DFT results

compound & space group & case & method & remark & highest optical phonon frequency at Γ [cm⁻¹] & expt. \\
\hline
tetragonal Ti2Ag & I4/mmm, tetragonal & +2% uniaxial deformation along [100] & GAM & without LO-TO splitting & 305 & - \\
trigonal SrMn2P2 & P-3m1, trigonal & - & DFT (PBEsol) & without LO-TO splitting & 388 & - \\
SrSb2SnO6 & R3 & +3% uniaxial strain along [0001] & r2SCAN meta-GGA & doubtful; without LO-TO splitting & 704 & - \\
orthorhombic Ba2Cl5 & Ibam, orthorhombic & - & DFT (PBEsol) & without LO-TO splitting & 221 & - \\
tetragonal Ta5V & P4/mmm, tetragonal & - & r2SCAN meta-GGA & without LO-TO splitting & 210 & - \\
pseudocubic Si3P4 & P-43m & - & MACE-MPA-0+D3(BJ) (machine-learned potential) & without LO-TO splitting & 463 & Si3P4 (P-43m): highest zone-centre phonon = 494 cm⁻¹ (nanostructure, infrared absorption) \\
rhombohedral LiFeF6 & R-3, rhombohedral & - & HSE06 hybrid DFT & without LO-TO splitting & 684 & - \\
monoclinic Mg3Zn3GeO8 & C2/m, monoclinic & - & DFT (PBEsol) & without LO-TO splitting & 592 & - \\